Calculated properties

- C$_{8}$H$_{2}$Cl$_{4}$O$_{4}$ (C2/m): HSE06+D3 calculated minimum direct band gap 4.769 eV, hole effective mass (harmonic mean over directions) 4.365 mₑ
- BiNbO4 (I41/amd): HSE06 calculated minimum direct band gap 4.417 eV, hole effective mass (harmonic mean over directions) 0.612 mₑ [measured: BiNbO4 (P-1): optical gap 3.36 eV (at an unstated temperature, by diffuse reflectance, on a polycrystal)]
- barium lead tin oxide BaPbSn$_{2}$O$_{6}$ (Pmm2): HSE06@PBE calculated minimum direct band gap 3.407 eV
- ordered BaGeAs$_{0.5}$P$_{1.5}$ (C2), -0.8% [001] uniaxial strain: TASK calculated minimum direct band gap 1.587 eV
- cesium indium fluoride Cs$_{2}$InF$_{5}$ (P4/mmm), (001) biaxial strain, ε = +1.5%: RS-DDH calculated minimum direct band gap 9.859 eV
- C$_{20}$H$_{16}$Br$_{2}$ (P-1), under 1.5 GPa: DD-r²SCANH calculated minimum direct band gap 5.432 eV
- strontium tantalum oxide SrTa$_{4}$O$_{11}$ (P6$_{3}$22), +1% [1-100] uniaxial strain: PBEsol calculated minimum direct band gap 3.709 eV
- C$_{10}$H$_{12}$As$_{2}$O$_{4}$ (P-1): DSH calculated minimum direct band gap 6.704 eV
- C$_{5}$H$_{4}$N$_{2}$O$_{3}$S$_{2}$ (P-1): HSE12s calculated minimum direct band gap 3.277 eV
- Mg$_{6}$Te$_{5}$Se (C2/m), uniaxial strain ∥ [010]: -3.6%, transverse dimensions constant: WC calculated minimum direct band gap 0.767 eV
- barium nickel chloride BaNiCl$_{6}$ (R-3m): M06-SX calculated minimum direct band gap 1.529 eV, median ħω of optical transitions 3.823 eV
- scandium oxyiodide (C2/m), (100) biaxial strain, ε = -2%: r²SCANh calculated minimum direct band gap 3.246 eV